{"formula": "Mn7As10O18Cl8", "sg": "P-1", "xc": "r²SCAN+U+rVV10", "volume per atom [Å³/atom]": 17.1}
{"formula": "tetragonal GaSn2Bi", "sg": "I-42d, No. 122", "xc": "DFT (r2SCAN)", "volume per atom [Å³/atom]": 33.8}
{"formula": "triclinic ThZr15O32", "sg": "P1, No. 1", "xc": "PBE0", "volume per atom [Å³/atom]": 12.0}
{"formula": "orthorhombic SrMg15Se8S8", "sg": "Fmm2, No. 42", "xc": "r²SCANh", "volume per atom [Å³/atom]": 25.1}
{"formula": "tetragonal LiCo8Ni23", "sg": "P4/mmm, No. 123", "xc": "DFT (r2SCAN)", "volume per atom [Å³/atom]": 10.7}
{"formula": "Zn15SnTa8N24", "sg": "P1", "xc": "HSEsol", "volume per atom [Å³/atom]": 12.6}
{"formula": "rhombohedral BaNi4O8", "sg": "R-3m, No. 166", "xc": "r²SCAN+U", "volume per atom [Å³/atom]": 13.7}
{"formula": "Mg2HgTe3", "sg": "Cc", "xc": "HSE06+D3", "volume per atom [Å³/atom]": 32.5}
{"formula": "rhombohedral CaBi2Te4", "sg": "R-3m, No. 166", "xc": "vdW-DF-cx", "volume per atom [Å³/atom]": 33.5}
{"formula": "trigonal FeGeSbO6", "sg": "P-31c, No. 163", "xc": "r²SCAN+U", "volume per atom [Å³/atom]": 10.5}
{"formula": "magnesium metagermanate ilmenite", "xc": "PBE0", "volume per atom [Å³/atom]": 9.7, "measured": "volume 9.67 Å³/atom (diffraction)"}
{"formula": "monoclinic Hf5O2N5", "sg": "C2/m, No. 12", "xc": "DFT (r2SCAN)", "volume per atom [Å³/atom]": 11.6}